Simulation summary

Crystal	Space group	Case	observed	Theory	Remark	Result
Ni3Cr	R-3m, rhombohedral	under biaxial strain of -3.6% in the (0001) plane	-	MEAM (force field)	-	volume 10.6 Å³/atom
Cr2O3	R-3c	-	-	SCAN	-	net magnetic moment 0.00 μB/atom
ordered Ba0.5Sr0.5TiO3	Fm-3m, cubic	-	-	DFT (PBE)	-	volume 12.7 Å³/atom
TiZrHfN3	Imm2, orthorhombic	under biaxial strain of -0.8% in the (001) plane	-	DFT-LDA	-	calculated band gap 0.00 eV
Pd5Ca	P6/mmm, hexagonal	-	-	MACE-MPA-0 (machine-learned potential)	-	elastic constant C44 42.87 GPa; Poisson's ratio (Hill average) 0.311; longitudinal speed of sound in a polycrystal 4.381 km/s; transverse speed of sound in a polycrystal 2.294 km/s; elastic Debye temperature 288.2 K
alpha-tungsten carbide	-	in the WN lattice	unstrained WC (P-6m2): bulk modulus = 384 GPa (multi-anvil XRD equation of state)	DFT (PBEsol)	-	bulk modulus 447 GPa
Sm3Co4Si16	I4/mmm	-	-	DFT (PBE)	-	volume 16.2 Å³/atom
ZrSi5N8	Pm, monoclinic	-	-	DFT (PBEsol)	-	volume 11.5 Å³/atom
Nb3ZrSi4	Pm, monoclinic	-	-	PET-MAD-S 1.6 (machine-learned potential)	-	volume 15.8 Å³/atom
tin monoxide (SnO)	-	ultrathin sheet, uniaxial Δa/a_0 = -1.5%, with a the shortest lattice vector	-	r2SCAN meta-GGA	-	ionization energy 5.76 eV
ordered Ga0.5Al0.5N	Pmn21, orthorhombic	under biaxial strain of +0.8% in the (001) plane	-	DFT (PBE)	-	lattice constant a 3.197 Å; lattice constant b 5.539 Å; lattice constant c 5.117 Å; density 4.571 g/cm³; mean distance to the nearest neighbour 1.924 Å; shortest distance from Ga to its first shell of neighbours 1.966 Å
ordered W0.5Mo0.5Si2	P2, monoclinic	under biaxial strain of +1.6% in the (010) plane	-	DFT (PBEsol)	-	calculated band gap 0.00 eV
CdCaS2O8	Amm2, orthorhombic	uniaxial strain ε = +2.4% along [100]	-	DFT (PBEsol)	-	energy relative to the unstrained cell 2.577 meV/atom; uniaxial stress, positive in tension 2.974 GPa
copper aluminum oxide (CuAlO2)	R3m, rhombohedral	-	CuAlO2 (rhombohedral delafossite, R-3m): highest zone-centre phonon = 767.2 cm⁻¹ (Raman spectroscopy)	rigid-ion Morse (force field)	without LO-TO splitting	highest zone-center phonon frequency 855 cm-1
germanium selenide (GeSe)	-	ultrathin sheet	-	DFT (PBE)	-	calculated smallest direct gap 1.125 eV
lithium niobate (LiNbO3)	C2/m, monoclinic	-	LiNbO3 (R3c): smallest direct gap = 4.0 eV (single crystal, 298 K, direct transition)	HSE06@PBE	-	calculated smallest direct gap 5.743 eV
Rb2MnF4	I4/mmm	-	-	DFT-LDA	-	largest spin moment on one atom 4.776 μB
ZnCr2O4	Fd-3m	-1.2% biaxial strain in the (001) plane	-	LDA+U	not the ground state	largest spin moment on one atom 2.921 μB
Ni	Fm-3m	-	shear modulus = 75 GPa (fcc), Young's modulus = 200 GPa (fcc, 298 K), C11 = 246.5 GPa (single crystal, 293 K, adiabatic)	r2SCAN meta-GGA	-	density of states within about 0.2 eV of the Fermi level 1.286 states/eV per atom; mean Fermi velocity 3.424 10⁵ m/s; spin polarisation near the Fermi level -77.57 %; shear modulus (Hill average) 106.8 GPa; Young's modulus (Hill average) 276.9 GPa; elastic constant C11 315.5 GPa
YAlO3	P3m1, trigonal	-	-	r2SCAN meta-GGA	-	mean electron effective mass 0.40 m_e
zincblende gallium arsenide	F-43m, cubic	ε_biax = -3% in the (001) plane, all other strains zero	unstrained GaAs (F-43m): highest zone-centre phonon = 268.2 cm⁻¹ (far-infrared ellipsometry)	MACE-MPA-0 (machine-learned potential)	without LO-TO splitting	highest zone-center phonon frequency 269 cm-1
Pb2ZrSnO6	P4/mmm	-	-	DFT (PBE)	-	density 8.334 g/cm³; mean distance to the nearest neighbour 2.235 Å; lattice constant a 4.170 Å; lattice constant c 8.253 Å; mean distance from the Sn site to its 6 nearest neighbours 2.069 Å
InCu2ScO4	C2/m, monoclinic	uniaxial strain ε = +0.75% along [001]	-	r2SCAN meta-GGA	-	mean electron effective mass 0.53 m_e
Pb3S2Se	I4/mmm, tetragonal	-	-	DFT (PBE)	-	formation energy -0.55 eV/atom
CdZnO2	R3m	-0.5% biaxial strain in the (0001) plane	-	PET-OMat-S (machine-learned potential)	-	volume 14.5 Å³/atom
Mn2CaS3	P-3m1, trigonal	-	-	DFT (PBEsol)	-	volume 18.2 Å³/atom
Ni3FeSi8	Cmmm, orthorhombic	-	-	rev-vdW-DF2	-	density of states within about 0.4 eV of the Fermi level 0.225 states/eV per atom
Mn3AgF7	Imma, orthorhombic	-	-	PBE+U	-	largest spin moment on one atom 4.680 μB
Ga2InPAs2	P3m1, trigonal	uniaxially strained by +3% along [11-20], zero transverse strain	-	DFT-LDA	-	energy relative to the unstrained cell 7.550 meV/atom; uniaxial stress, positive in tension 3.399 GPa
cuprous aluminum tetrachloride (CuAlCl4)	P2/m, monoclinic	uniaxially strained by +2.4% along [100], zero transverse strain	-	PBE+D4	-	energy relative to the unstrained cell 0.926 meV/atom; uniaxial stress, positive in tension 0.554 GPa
Sn2Cd3Pt3	Pm, monoclinic	-	-	DFT (PBEsol)	-	lattice constant a 5.711 Å; density 12.55 g/cm³; mean distance to the nearest neighbour 2.711 Å; β of the conventional cell 92.51 °; shortest distance from Sn to its first shell of neighbours 2.637 Å
YFe4Ni3O12	Im-3	-	-	PBE+U	-	net magnetic moment 1.15 μB/atom